Calculated properties

* CdAlPS in #160: PBEsol volume 22.2 Å^3/atom
* MoCr2C in Cmcm: PBEsol volume 10.3 Å^3/atom
* B19 TiAu martensite, -0.75% [010] uniaxial strain: r²SCAN volume 16.9 Å^3/atom; vs measured: unstrained TiAu (Pm-3m): volume = 17.23 Å³/atom (diffraction)
* zirconium triselenide in #63, ε$_{biax}$ = -3% in the (010) plane: GFN1-xTB (tight binding) (remark: doubtful: it relaxed to a cell whose proportions differ from the given one's by over 8%) volume 20.8 Å^3/atom; vs measured: unstrained ZrSe3 (P21/m): volume = 23.74 Å³/atom (diffraction)
* HfTa$_{3}$V$_{4}$ in #123: PBEsol volume 15.8 Å^3/atom
* Ba$_{2}$RuZnO$_{6}$ in #225: BEEF-vdW (remark: not the ground state) volume 13.7 Å^3/atom
* Pd3Cu7 in C2/m, +2.4% uniaxial strain along [001]: HISS volume 13.1 Å^3/atom
* β-tungsten monoboride in #63, ε$_{biax}$ = -1.2% in the (001) plane: PET-OMAD-S (machine-learned potential) volume 10.2 Å^3/atom; vs measured: unstrained WB (I41/amd): volume = 10.27 Å³/atom (diffraction)
* tantalum in #227: HSEsol volume 18.0 Å^3/atom; vs measured: Ta (P-421m): volume = 18.41 Å³/atom (diffraction)
* BaLaFeNbO$_{6}$ in #82: r²SCAN volume 13.1 Å^3/atom
* uranium trialuminide in #221, +2.25% [001] uniaxial strain: PBEsol (remark: not the ground state) volume 19.0 Å^3/atom; vs measured: unstrained UAl3 (Pm-3m): volume = 19.23 Å³/atom (diffraction)
* SrAg$_{3}$Ga in #107: PBEsol volume 22.0 Å^3/atom
* magnesium cyanamide in #166, ε$_{biax}$ = -1% in the (11-20) plane: LDA volume 10.3 Å^3/atom
* neon in #229: LDA volume 13.8 Å^3/atom
* Mo$_{6}$Al$_{7}$ in #166, +2% [0001] uniaxial strain: PET-OMAD-S (machine-learned potential) volume 14.7 Å^3/atom
* WPdSi in #62: vdW-DF3-opt1 volume 14.3 Å^3/atom